Calculated properties

At the DFT (PBEsol) level, lithia (P4_2/mnm) (+3% equibiaxial strain in (001)) shows an a of 4.417 Å, a c of 3.031 Å, a ρ of 1.678 g cm⁻³, an average nearest-neighbor distance of 1.919 Å, a minimum first-shell coordination distance d_min of O of 1.919 Å and a maximum first-shell bond length around oxygen of 1.945 Å. Experimentally, unstrained Li2O (Fm-3m) has a density of 2.023 g/cm³.
At the MACE-MPA-0 (machine-learned potential) level, Al5P3AsSb (R3m) shows an incompressibility of 82 GPa.
According to N12, Cu2Te2S (C2/m) (in the unit cell of Ag2Te2S) (remark: doubtful: a control may not isolate what it is meant to, or may not be quite as described) has a DOS within ~0.2 eV of EF of 0.548 states/eV per atom.
At the r²SCAN+D4 level, CuNaC2 (P4/mmm) (+1% equibiaxial strain in (110)) (remark: doubtful) shows a static dielectric constant κ of 6.
According to DFT (r2SCAN), Y2Cs2S3Te (P3m1) (-1.5% equibiaxial strain in (0001)) (remark: without LO-TO splitting) has a top zone-centre optical mode of 295 cm-1.
According to optB88-vdW, Ra2ZrSnO6 (Fm-3m) (remark: doubtful: it includes the strain energy of another functional's geometry) has an E_f of -3.0 eV atom⁻¹.
According to DFT (r2SCAN), SnZnCu2S2Te2 (Fmm2) has a ρ of 5.451 g cm⁻³, an average nearest-neighbor distance of 2.417 Å, an a of 8.078 Å, a length of lattice vector b of 8.231 Å, a c of 11.56 Å and a Te–neighbour distance averaged over the 4 closest atoms of 2.630 Å.
At the DFT (PBEsol) level, Mg2SiSn (I4/mmm) shows a product of resistivity and electron mean free path, averaged over directions of 8.118 10⁻¹⁶ Ω m², a product of resistivity and electron mean free path in the ab plane of 7.271 10⁻¹⁶ Ω m², a ρ0λ along c of 10.58 10⁻¹⁶ Ω m² and a VRH Poisson's ratio of 0.416.
At the SevenNet-0+D3(BJ) (machine-learned potential) level, InAl3O4Cl4 (Fmm2) shows a Hill-averaged shear modulus GH of 26.55 GPa, a Young's modulus E in the Hill approximation of 65.16 GPa, a maximum phonon frequency at Γ (simulation cell) of 758.8 cm-1, a ΔE_mix vs. Pmmn InOCl and Pmmn AlOCl of 30.04 meV/atom and a VRH Poisson's ratio of 0.227.
At the DFT (LDA) level, Rb2PdHg2Cl8 (C2/m) shows a calculated bandgap of 1.6 eV.
At the PBEsol+D3(BJ) level, KAg2BiCl6 (R-3) shows an E_f of -1.0 eV atom⁻¹.
According to PET-OMAD-S (machine-learned potential), Al2Hf4SiGe3 (Cm) has an incompressibility of 123 GPa.
At the PBE0-1/3 level, SnSb2S2Te2 (R3m) shows a calculated min. direct gap of 0.451 eV.
According to DFT (PBEsol), Ag2Ca3Ge (P4/mmm) has an atomic volume of 24 Å^3/atom.
According to SevenNet-0 (machine-learned potential), Al2GaNiCu2Ti3 (Amm2) (remark: doubtful: it relaxed to a cell whose proportions differ from the given one's by over 8%) has an E_f of -0.4 eV atom⁻¹.
According to DFT (r2SCAN), γ′-tetracobalt nitride (+2% [111] uniaxial strain) has an a of 3.711 Å, a ρ of 8.122 g cm⁻³, an average nearest-neighbor distance of 2.004 Å, a minimum first-shell coordination distance d_min of Co of 1.855 Å, a maximum first-shell bond length around cobalt of 2.648 Å and an average transverse strain of -0.756 %. Experimentally, unstrained Co4N (Pm-3m) has a = 3.738 Å.